{"compound": "tetragonal Hf5Fe4Cu", "space_group": "P4/mmm", "method": "PET-OMat-S (machine-learned potential)", "remark": "without LO-TO splitting", "highest-frequency Γ mode without LO–TO splitting [cm-1]": 235}
{"compound": "W2Ta3Ni", "space_group": "P4/mmm", "method": "PET-OMat-S (machine-learned potential)", "remark": "without LO-TO splitting", "highest-frequency Γ mode without LO–TO splitting [cm-1]": 199}
{"compound": "C3H5N3O4", "space_group": "Cc", "system": "at 1.5 GPa", "method": "rVV10", "remark": "without LO-TO splitting", "highest-frequency Γ mode without LO–TO splitting [cm-1]": 3262, "expt.": "C3H5N3O4 (Cc) at ambient pressure: highest zone-centre phonon = 3142 cm⁻¹ (infrared)"}
{"compound": "trigonal LuCu3P2", "space_group": "P-3m1", "method": "PET-OMat-S (machine-learned potential)", "remark": "without LO-TO splitting", "highest-frequency Γ mode without LO–TO splitting [cm-1]": 293}
{"compound": "tetragonal MgLa2CoAu", "space_group": "P4/mmm", "method": "MACE-MPA-0 (machine-learned potential)", "remark": "without LO-TO splitting", "highest-frequency Γ mode without LO–TO splitting [cm-1]": 373}
{"compound": "Co2Pd3Ni3", "space_group": "Pm", "method": "PET-OMat-S (machine-learned potential)", "remark": "without LO-TO splitting", "highest-frequency Γ mode without LO–TO splitting [cm-1]": 245}
{"compound": "alpha-UH2O4", "system": "+3% (100) biaxial strain", "method": "r2SCAN", "remark": "without LO-TO splitting", "highest-frequency Γ mode without LO–TO splitting [cm-1]": 3597}
{"compound": "tetragonal ordered Cu2PBr0.5Cl0.5", "space_group": "I-4", "method": "MACE-MPA-0 (machine-learned potential)", "remark": "without LO-TO splitting", "highest-frequency Γ mode without LO–TO splitting [cm-1]": 284}
{"compound": "Ga2AlSb2P", "space_group": "Imm2", "method": "PET-MAD-S 1.6 (machine-learned potential)", "remark": "without LO-TO splitting", "highest-frequency Γ mode without LO–TO splitting [cm-1]": 378}
{"compound": "YbAg2", "space_group": "Fd-3m", "method": "PET-OMat-S (machine-learned potential)", "remark": "without LO-TO splitting", "highest-frequency Γ mode without LO–TO splitting [cm-1]": 224}
{"compound": "orthorhombic V3Mn4Ga", "space_group": "Pmmm", "method": "rVV10", "remark": "doubtful; without LO-TO splitting", "highest-frequency Γ mode without LO–TO splitting [cm-1]": 334}
{"compound": "tetragonal Ca3GeO5", "space_group": "I4/mcm", "method": "PBEsol", "remark": "without LO-TO splitting", "highest-frequency Γ mode without LO–TO splitting [cm-1]": 825}
{"compound": "rhombohedral Sr2AuO2I", "space_group": "R-3m", "method": "SevenNet-l3i5 (machine-learned potential)", "remark": "without LO-TO splitting", "highest-frequency Γ mode without LO–TO splitting [cm-1]": 524}
{"compound": "monoclinic InAl3N3Sb", "space_group": "Cm", "method": "HSE06", "remark": "without LO-TO splitting", "highest-frequency Γ mode without LO–TO splitting [cm-1]": 861}
{"compound": "Ti3Si2O", "space_group": "C2/m", "method": "PBEsol", "remark": "without LO-TO splitting", "highest-frequency Γ mode without LO–TO splitting [cm-1]": 477}
{"compound": "tetragonal RbLiSe", "space_group": "P4/nmm", "system": "uniaxially strained by +2.4% along [100], zero transverse strain", "method": "PET-OMat-S+D3(BJ) (machine-learned potential)", "remark": "without LO-TO splitting", "highest-frequency Γ mode without LO–TO splitting [cm-1]": 350}
{"compound": "orthorhombic ordered Ga0.2Al0.8As0.2Sb0.8", "space_group": "Imm2", "method": "PET-OMAD-S+D3(BJ) (machine-learned potential)", "remark": "without LO-TO splitting", "highest-frequency Γ mode without LO–TO splitting [cm-1]": 348}
{"compound": "Fe7Ga", "space_group": "I4/mmm", "method": "r2SCAN", "remark": "without LO-TO splitting", "highest-frequency Γ mode without LO–TO splitting [cm-1]": 300}
{"compound": "chalcopyrite MgSnSb2", "method": "r2SCAN", "remark": "without LO-TO splitting", "highest-frequency Γ mode without LO–TO splitting [cm-1]": 256}
{"compound": "cubic Hf5SnN8", "space_group": "F-43m", "method": "PBEsol", "remark": "without LO-TO splitting", "highest-frequency Γ mode without LO–TO splitting [cm-1]": 783}
{"compound": "rhombohedral IrNi2AgO6", "space_group": "R3", "method": "SevenNet-0 (machine-learned potential)", "remark": "without LO-TO splitting", "highest-frequency Γ mode without LO–TO splitting [cm-1]": 578}
{"compound": "tetragonal Pd7AlGe2", "space_group": "I4/mmm", "method": "PET-OMat-S (machine-learned potential)", "remark": "without LO-TO splitting", "highest-frequency Γ mode without LO–TO splitting [cm-1]": 235}
{"compound": "cubic SrBaHfVO6", "space_group": "F-43m", "method": "MACE-MPA-0 (machine-learned potential)", "remark": "without LO-TO splitting", "highest-frequency Γ mode without LO–TO splitting [cm-1]": 756}
{"compound": "Zr2AuZn3", "space_group": "R-3m", "method": "PET-OMat-S (machine-learned potential)", "remark": "without LO-TO splitting", "highest-frequency Γ mode without LO–TO splitting [cm-1]": 254}